DFT results

Formula	Space group	System	Functional	Computed smallest direct gap [eV]	experimental value
orthorhombic InAlN2(010) slab	No. 26	5.8 Å film	PBE0@PBE	3.062	Al0.5In0.5N (alloy, wurtzite, P63mc): optical gap 2.56 eV (film, sputtered on sapphire, degenerate n-type 10^20-10^21 cm-3, Burstein-Moss shifted)
GeSiO4	P-421m	(001) surface, 11.2 Å film	HSE06@PBE	2.886	-
cubic AlP(110) slab	-	9.7 Å film	HSE	1.990	bulk AlP (F-43m): smallest direct gap 3.62 eV
orthorhombic BiSI	No. 62	-	GGA-PBE	1.909	smallest direct gap 1.63 eV (room-temperature photoluminescence peak)
wurtzite MgO(11-20) slab	-	6.6 Å film	HSE06@PBE	4.669	bulk MgO (rock-salt, Fm-3m): band gap 7.8 eV (approximate)
CuPt-ordered Ga2PAs(11-20) slab	-	8.0 Å film	WC	1.497	GaP0.5As0.5 (alloy, F-43m): smallest direct gap 2.04 eV (polycrystal, 1e+17 carriers per cm³, 300 K, electroreflectance)
cubic Li2ZnGe	No. 216	-	r²SCAN	0.982	-
O1-NiO2	-	-	PBE+D3(BJ)	1.016	-